{"formula": "CaSn", "sg": "Cmcm", "case": "(010)-oriented surface, slab thickness = 5.7 Å", "xc": "LDA", "DOS near E_F (about ±0.2 eV) [states/eV per atom]": 0.442}
{"formula": "Si3Ge", "sg": "P3m1", "xc": "GFN1-xTB (tight binding)", "atomic volume [Å3/atom]": 23}
{"formula": "Al3InPAs3", "sg": "Pm", "xc": "PBEsol", "average distance from In to its 4 nearest neighbors [Å]": 2.574, "average distance from Al to its 4 nearest neighbors [Å]": 2.447}
{"formula": "CoNiGeSi", "sg": "P2_1/m", "case": "(001)-oriented surface, slab thickness = 11.7 Å", "xc": "LDA", "remark": "doubtful: it includes the strain energy of another functional's geometry", "surface energy [J/m^2]": 2.1}
{"formula": "Sr3BPO3", "sg": "P6_3/mmc", "case": "S substitutional on P (S_P), 12.5% S doping", "xc": "PBEsol", "remark": "doubtful: the moment doesn't fit the electron count, so bands are partly filled on this k-mesh", "total magnetization of the cell [μB]": 0.500, "largest on-site spin moment [μB]": 0.008}
{"formula": "CoWP", "sg": "Pnma", "case": "(010)-oriented surface, slab thickness = 5.6 Å", "xc": "BLYP", "DOS near E_F (about ±0.2 eV) [states/eV per atom]": 0.932}
{"formula": "TiMoSi2", "sg": "Pmn21", "case": "(100) surface, 3.9 Å film", "xc": "SevenNet-l3i5 (machine-learned potential)", "surface energy [J/m^2]": 1.7}
{"formula": "ε-AuSn2", "measured": "formation enthalpy = -10.14 kcal/mol, or -0.1466 eV/atom (298.15 K)", "xc": "PBEsol", "ΔH_f [eV per atom]": -0.2}
{"formula": "hcp scandium", "measured": "a = 3.309, c = 5.273 Å, density = 2.992 g/cm³ (alpha, hcp, 298 K, pycnometer)", "xc": "PBEsol", "lattice parameter along the a axis [Å]": 3.277, "cell parameter along the c axis [Å]": 5.075, "ρ [g/cm3]": 3.164, "mean nearest-neighbor separation [Å]": 3.165, "minimum interatomic distance [Å]": 3.165}
{"formula": "rock-salt LaSb", "sg": "Fm-3m", "case": "(001) surface, 19.4 Å film", "xc": "PBEsol", "DOS near E_F (about ±0.2 eV) [states/eV per atom]": 0.122}
{"formula": "HfZrCN", "sg": "P3m1", "case": "(11-20)-oriented surface, slab thickness = 9.6 Å", "xc": "PBE", "mean nearest-neighbor separation [Å]": 2.195, "film thickness t from the outermost nuclear positions [Å]": 8.046, "minimum interatomic distance [Å]": 2.088}
{"formula": "gallium oxide", "case": "film with its surfaces parallel to the (100) planes, around 12 angstroms thick, outermost gallium swapped out for aluminum", "xc": "SCAN", "VBM depth below vacuum [eV]": 7.1}